Calculations on Sc2ZrN3 in Immm, #71 (-1.5% uniaxial strain along [010]) with r²SCAN yield an average volume per atom of 11.5 Å³ per atom.

With MACE-MPA-0 (machine-learned potential), we obtain for Tl2PBi in I-42d, #122 an average volume per atom of 34.2 Å³ per atom.

Experimentally, BaAg2 (Imma) has a volume of 28.16 Å³/atom (diffraction). With r²SCAN, we obtain for BaAg2 in P6/mmm, #191 an average volume per atom of 29.7 Å³ per atom.

Calculations on MgZr3N in Pmmm (at 12 GPa) with HSE06 yield an average volume per atom of 17.3 Å³ per atom.